DFT results

1. Sn₃S₂Se₄ in Cm, #8, isolated sheet, 1-layer-thick film: HSE06@PBE calculated band gap 1.5 eV
2. γ-indium monoselenide in R3m, #160, isolated sheet, N = 2 layers: PBE0@PBE calculated band gap 2.2 eV [experiment: InSe (R3m): band gap 1.47 eV (nanostructure, 5 layers, 300 K, Photoluminescence)]
3. ordered Ta₀.₈Nb₀.₂C, (100)-cut slab, ~9 Å thick ({211} of the parent cubic lattice), outermost Ta replaced by Ti: r²SCAN calculated band gap 0.0 eV
4. Ti₂PtZn(110) surface in P4mm, #99, d_slab = 4.6 Å: PBE calculated band gap 0.0 eV
5. ordered AlP₀.₄As₀.₆(100) surface in I-4m2, #119, d_slab = 7.9 Å: HSE06 calculated band gap 1.9 eV
6. Sb2Se3 in Pnma, sheet, 2 layers: r2SCAN0 calculated band gap 1.9 eV [experiment: bulk Sb2Se3 (orthorhombic, Pnma): band gap 1.2 eV (0 K, approximate)]
7. GaAl₅N₆, (10-10)-cut slab, ~9 Å thick ({11-20} of the parent hexagonal lattice): HSE06 calculated band gap 4.1 eV
8. rutile tungsten dioxide(001) surface in P4₂/mnm, #136, d_slab = 8.0 Å: LDA calculated band gap 0.0 eV
9. ordered ZnSe₀.₅Te₀.₅(11-20) surface in R3m, #160, d_slab = 8.3 Å: PBE calculated band gap 1.8 eV [experiment: bulk ZnSe0.5Te0.5 (alloy, F-43m): band gap 2.12 eV]
10. titanium aluminide (TiAl) in P-6m2, #187, (11-20) face, d_slab = 5.8 Å: PBEsol calculated band gap 0.0 eV [experiment: bulk TiAl (P4/mmm): band gap 0 eV (metallic, no gap)]
11. ZrPtSe₄, isolated sheet: HSE06 calculated band gap 0.6 eV
12. Ag₄Ga₄S₆TeSe in P1, #1: HSE06@PBE calculated band gap 1.7 eV
13. Pb3S2Se in P-3m1, (11-20) surface, 4.3 Å film: PBEsol calculated band gap 1.6 eV
14. Cd₃Se₂S in Cmc2₁, #36: r²SCAN calculated band gap 1.3 eV
15. ZnS, (10-10) film, about 10 Å thick: HSE06@PBE calculated band gap 3.3 eV
16. 3C-silicon carbide(110) surface, film thickness: 4.6 Å, termination: H: GLLB-SC calculated band gap 4.5 eV [experiment: bulk SiC (β (cubic, diamond-type), F-43m): band gap 2.2 eV]
17. ordered CdTe₀.₇₅Se₀.₂₅ in P-43m, #215: PBE0@PBE calculated band gap 1.9 eV
18. Ag2Se in Cmcm, (100) surface, 9.0 Å film: HSE06@PBE calculated band gap 1.4 eV [experiment: bulk Ag2Se (phase not stated): band gap 0.15 eV (298 K, direct)]
19. BCT-zinc(II) oxide: HSE06@PBE calculated band gap 2.6 eV [experiment: ZnO (phase not stated): band gap 3.37 eV (direct, bulk, approximate)]
20. LiAlS2 in R3m, (11-20) surface, 5.7 Å film: PBE+D4 calculated band gap 2.1 eV
21. W2Ni in I4/mmm: PBE calculated band gap 0.0 eV
22. L12 Pt3Mn in Pm-3m, (111) surface, 4.5 Å film: PBE calculated band gap 0.0 eV
23. In₃PAsSb in Cm, #8: r²SCAN calculated band gap 0.0 eV
24. 1T-hafnium disulphide in P-3m1, #164: PBE0@PBE calculated band gap 2.6 eV [experiment: band gap 1.96 eV (indirect)]
25. ordered In₀.₂Ga₀.₈P in R3m, #160: PBEsol calculated band gap 1.1 eV
26. carbon (C) in R-3, #148, (10-11) face, film thickness: 10.2 Å, termination: H: PBE calculated band gap 3.7 eV [experiment: bulk C (phase not stated): band gap 5.5 eV (293 K, insulating carbon)]
27. t-hafnia: GW (G0W0@PBEsol) calculated band gap 6.1 eV [experiment: HfO2 (monoclinic, P21/c): band gap 5.7 eV]
28. YCl in R-3m, sheet, 2 layers: PBEsol calculated band gap 0.0 eV
29. Cd₂AsCl(11-20) surface in R3m, #160, d_slab = 8.8 Å: PBE calculated band gap 0.9 eV
30. VPtSi, (110)-cut slab, ~8 Å thick, indexed on the ordered crystal's axes: RPBE calculated band gap 0.0 eV
31. half-Heusler ZrCoSb(110) surface in F-43m, #216, d_slab = 6.5 Å: PBE calculated band gap 0.0 eV
32. CsCl-type CsI in Pm-3m, (110) surface, 13.2 Å film: r²SCAN calculated band gap 4.1 eV [experiment: bulk CsI (Pm-3m): band gap 6.2 eV]